- Lu4NiCd (F-43m): GGA-PBEsol lattice constant a 12.96 Å, density 10.63 g/cm³, mean distance to the nearest neighbour 2.836 Å; vs observed: a = 13.219 Å (Guinier powder X-ray diffraction)
- Dy9Cr4B (P63/mmc): GGA-PBE lattice constant a 8.889 Å, lattice constant c 9.590 Å
- ordered Sn0.4Si0.6 (Cm): GGA-PBEsol lattice constant a 21.52 Å, lattice constant b 4.153 Å, lattice constant c 5.881 Å, density 4.221 g/cm³, mean distance to the nearest neighbour 2.464 Å, β of the conventional cell 105.6 °
- ordered Hf0.25Zr0.5Ti0.25O2 (P2), at p = 3 GPa: GGA-PBEsol lattice constant a 5.541 Å, lattice constant b 5.551 Å, lattice constant c 5.828 Å, density 5.639 g/cm³, mean distance to the nearest neighbour 1.992 Å, shortest distance from O to its first shell of neighbours 1.943 Å
- ordered InAs0.5Sb0.5 (R3m), [1-100] axis strained uniaxially by +1%: GGA-PBEsol lattice constant a 4.491 Å, lattice constant c 43.63 Å, density 5.615 g/cm³, mean distance to the nearest neighbour 2.700 Å, shortest distance from In to its first shell of neighbours 2.633 Å, longest distance from In to its first shell of neighbours 2.830 Å
- coloradoite (HgTe), at p = 2 GPa: GGA-PBE lattice constant a 6.533 Å, density 7.817 g/cm³, mean distance to the nearest neighbour 2.829 Å, shortest distance from Hg to its first shell of neighbours 2.829 Å, longest distance from Hg to its first shell of neighbours 2.829 Å, change in volume -4.925 %; vs observed: HgTe (F-43m) at ambient pressure: density 8.17 g/cm³; HgTe (coloradoite, cubic, F-43m) at ambient pressure: a = 6.46 Å
- YInSnMoS8 (I-4m2), at 1.5 GPa: GGA-PBEsol lattice constant a 8.583 Å, lattice constant c 7.852 Å, density 3.874 g/cm³, mean distance to the nearest neighbour 2.344 Å, shortest distance from Mo to its first shell of neighbours 2.160 Å, longest distance from Mo to its first shell of neighbours 2.160 Å
- Al6NP3Sb2 (P3m1), at p = 4.5 GPa: r²SCAN lattice constant a 3.833 Å, lattice constant c 19.14 Å, density 3.493 g/cm³, mean distance to the nearest neighbour 2.287 Å, shortest distance from Sb to its first shell of neighbours 2.516 Å, longest distance from Sb to its first shell of neighbours 2.617 Å
- Cu2ZnGeTe4 (I-42m), biaxially strained by +2.4% in the (001) plane: DFT-LDA lattice constant a 6.056 Å, lattice constant c 11.37 Å, density 6.177 g/cm³, mean distance to the nearest neighbour 2.541 Å, shortest distance from Cu to its first shell of neighbours 2.510 Å, longest distance from Cu to its first shell of neighbours 2.510 Å; vs observed: unstrained Cu2ZnGeTe4 (I-42m): a = 5.999 Å (reported as stannite, Cu/Zn disorder likely, X-ray diffraction); unstrained Cu2ZnGeTe4 (stannite, I-42m): density 6.067 g/cm³ (300 K, X-ray)
- ordered InP0.5As0.25Sb0.25 (R3m): r²SCAN lattice constant a 4.322 Å, lattice constant c 42.52 Å, density 5.199 g/cm³, mean distance to the nearest neighbour 2.606 Å
- colquiriite LiCaAlF6: GGA-PBEsol lattice constant a 5.003 Å, lattice constant c 9.634 Å, density 2.989 g/cm³, mean distance to the nearest neighbour 1.888 Å, shortest distance from Li to its first shell of neighbours 2.003 Å, longest distance from Li to its first shell of neighbours 2.003 Å; vs observed: a = 5.008, c = 9.643 Å, density 2.99 g/cm³ (trigonal, 300 K)
- ReWMo2O12 (I4mm), [001] axis strained uniaxially by +2.4%: GGA-PBEsol lattice constant a 7.482 Å, lattice constant c 7.955 Å, density 5.623 g/cm³, mean distance to the nearest neighbour 1.812 Å, shortest distance from O to its first shell of neighbours 1.728 Å, longest distance from O to its first shell of neighbours 1.908 Å
- PbSnNF, two-dimensional crystal: GGA-PBEsol lattice constant a 3.585 Å, lattice constant b 4.158 Å, mean distance to the nearest neighbour 2.281 Å, height between the outermost atoms 2.511 Å, shortest distance from Pb to its first shell of neighbours 2.388 Å, longest distance from Pb to its first shell of neighbours 2.411 Å
- Mo3Cr3Si2 (R32), -3% uniaxial strain along [0001]: GGA-PBEsol lattice constant a 6.686 Å, lattice constant c 7.863 Å, density 8.182 g/cm³, mean distance to the nearest neighbour 2.382 Å, shortest distance from Cr to its first shell of neighbours 2.333 Å, longest distance from Cr to its first shell of neighbours 2.913 Å
- NbMo3C2N2 (P3m1), [11-20] axis strained uniaxially by -1.6%: GGA-PBEsol lattice constant a 2.888 Å, lattice constant c 11.39 Å, density 8.825 g/cm³, mean distance to the nearest neighbour 2.161 Å, shortest distance from C to its first shell of neighbours 2.137 Å, longest distance from C to its first shell of neighbours 2.237 Å
- WNbS4 (P-6m2), +1% biaxial strain in the (0001) plane: PBE+D3(BJ) lattice constant a 3.257 Å, lattice constant c 11.97 Å, density 6.119 g/cm³, mean distance to the nearest neighbour 2.442 Å, shortest distance from Nb to its first shell of neighbours 2.455 Å, longest distance from Nb to its first shell of neighbours 2.455 Å
- ordered AlP0.5Sb0.5 (R3m): GGA-PBE lattice constant a 4.142 Å, lattice constant c 20.41 Å, density 3.396 g/cm³, mean distance to the nearest neighbour 2.468 Å, shortest distance from P to its first shell of neighbours 2.387 Å, longest distance from P to its first shell of neighbours 2.488 Å
- SnBiSbTe4 (R3m): rVV10 lattice constant a 4.473 Å, lattice constant c 42.15 Å, density 6.546 g/cm³, mean distance to the nearest neighbour 3.142 Å
- MoSn2S6 (R-3), [0001] axis strained uniaxially by -0.5%: rev-vdW-DF2 lattice constant a 6.401 Å, lattice constant c 16.43 Å, density 4.492 g/cm³, mean distance to the nearest neighbour 2.467 Å, shortest distance from Sn to its first shell of neighbours 2.624 Å, longest distance from Sn to its first shell of neighbours 2.624 Å
- ordered Mg0.5Zn0.5SiN2 (P21), biaxially strained by -0.75% in the (001) plane: GGA-PBEsol lattice constant a 5.213 Å, lattice constant b 4.983 Å, lattice constant c 6.386 Å, density 4.041 g/cm³, mean distance to the nearest neighbour 1.816 Å, shortest distance from Zn to its first shell of neighbours 2.027 Å
- Ti7NiSi8 (Pm), biaxially strained by +1.2% in the (001) plane: r²SCAN lattice constant a 6.451 Å, lattice constant b 3.678 Å, lattice constant c 9.863 Å, density 4.391 g/cm³, mean distance to the nearest neighbour 2.464 Å, shortest distance from Ti to its first shell of neighbours 2.489 Å
- Hg5SeTe4 (Cm): GGA-PBEsol lattice constant a 15.11 Å, lattice constant b 4.566 Å, lattice constant c 11.15 Å, density 7.913 g/cm³, mean distance to the nearest neighbour 2.758 Å, β of the conventional cell 119.7 °
- α-quartz BeF2: GGA-PBEsol (remark: doubtful) lattice constant a 4.778 Å; vs observed: a = 4.75, c = 5.188 Å (quartz type)
- Cd2AsCl (P3m1): GGA-PBE lattice constant a 4.508 Å, lattice constant c 7.050 Å, density 4.486 g/cm³, mean distance to the nearest neighbour 2.649 Å, shortest distance from Cd to its first shell of neighbours 2.571 Å, longest distance from Cd to its first shell of neighbours 2.839 Å
- ScPb2PS6 (Fm-3m), at p = 2 GPa: GGA-PBEsol lattice constant a 9.277 Å, density 5.679 g/cm³, mean distance to the nearest neighbour 2.441 Å, shortest distance from Sc to its first shell of neighbours 2.437 Å, longest distance from Sc to its first shell of neighbours 2.437 Å, change in volume -2.535 %
- WReSe4, sheet: r²SCAN lattice constant a 3.303 Å, lattice constant b 5.882 Å, mean distance to the nearest neighbour 2.522 Å, height between the outermost atoms 3.698 Å, shortest distance from Re to its first shell of neighbours 2.499 Å, longest distance from Re to its first shell of neighbours 2.792 Å
- CaCo2Si3 (P6/mmm): GGA-PBE lattice constant a 8.812 Å, lattice constant c 3.772 Å
- Cd6S3SeTe2 (P3m1), biaxially strained by +2% in the (11-20) plane: DFT-LDA lattice constant a 4.299 Å, lattice constant c 21.36 Å, density 5.484 g/cm³, mean distance to the nearest neighbour 2.578 Å, shortest distance from Se to its first shell of neighbours 2.611 Å, longest distance from Se to its first shell of neighbours 2.627 Å
- GaAlNAs (P3m1): GGA-PBEsol lattice constant a 3.520 Å, lattice constant c 5.985 Å, density 4.799 g/cm³, mean distance to the nearest neighbour 2.084 Å, shortest distance from As to its first shell of neighbours 2.323 Å, longest distance from As to its first shell of neighbours 2.482 Å
- Si11C (Pm), biaxially strained by +1% in the (001) plane: r²SCAN lattice constant a 6.519 Å, lattice constant b 3.757 Å, lattice constant c 9.097 Å, density 2.392 g/cm³, mean distance to the nearest neighbour 2.211 Å, shortest distance from Si to its first shell of neighbours 1.941 Å
- NbMn2Al (Fm-3m), spin-polarized, FM: GGA-PBE lattice constant a 5.998 Å, density 7.073 g/cm³, mean distance to the nearest neighbour 2.597 Å
- CoNiSi4 (R-3m): r²SCAN lattice constant a 3.767 Å, lattice constant c 18.50 Å, density 5.038 g/cm³, mean distance to the nearest neighbour 2.290 Å, shortest distance from Ni to its first shell of neighbours 2.320 Å, longest distance from Ni to its first shell of neighbours 2.345 Å